Simulation summary

Formula & Symmetry & Case & Functional & Remark & Theoretical energy band gap [eV] & experiment \\
\hline
rhombohedral ScInGa$_2$O$_6$ & No. 146 & R3 order with 38% unlike pairs & revPBE & - & 2.9 & - \\
cubic boron nitride & No. 216 & -1% biaxial strain in the (001) plane & GW (G0W0@PBE) & - & 5.9 & unstrained BN (zincblende, F-43m): band gap 6.4 eV (300 K) \\
CdGeSb2Te5 & No. 156 & biaxial ε∥ = -0.75%, (0001) plane & rev-vdW-DF2 & doubtful: the gap is so narrow that the bands may be crossed or inverted & 0.0 & - \\
hexagonal NiPd & No. 187 & - & revTPSS & - & 0.0 & - \\
orthorhombic GaBO$_2$S & No. 46 & +3.6% shear strain between [010] and [001] & DFT (r2SCAN) & - & 2.2 & - \\
monoclinic PbSi$_3$C$_2$Ge$_2$ & No. 8 & +1% biaxial strain in the (001) plane, other dimensions held & RPBE & - & 0.0 & - \\
WMoS3Se & P3m1 & -0.8% biaxial strain in the (0001) plane & PBE+D3(BJ) & - & 0.6 & - \\
trigonal CdMg$_3$S$_3$Te & No. 156 & +1% biaxial strain in the (0001) plane & WC & - & 1.0 & - \\
orthorhombic Ge$_2$ZrTiO$_6$ & No. 25 & - & hybrid DFT (HSE06) & - & 3.3 & - \\
anatase-type zirconium dioxide & No. 141 & - & DFT (r2SCAN) & - & 4.5 & ZrO2 (phase not stated): band gap 5.8 eV \\
fluorite-type strontium chloride & No. 225 & - & HSE06@PBE & - & 6.5 & band gap 7.5 eV (Cl K and L2) \\
cubic cesium iodide & No. 225 & +3% biaxial strain in the (001) plane, other dimensions held & hybrid DFT (HSE06) & - & 4.9 & unstrained CsI (Pm-3m): band gap 6.4 eV (host lattice of activated phosphor) \\
Ge2SSe & - & sheet, +1% biaxial strain in its plane & WC & - & 1.2 & - \\
Nb3Ga2 & P4/mbm & on the lattice of Zr3Ga2 & DFT-LDA & - & 0.0 & - \\
lithium niobate-type zinc metagermanate & - & - & HSE06@PBE & - & 3.5 & - \\
In2AlAs3 & P3m1 & on the lattice of In2AlSb3 & hybrid DFT (HSE06) & - & 0.0 & - \\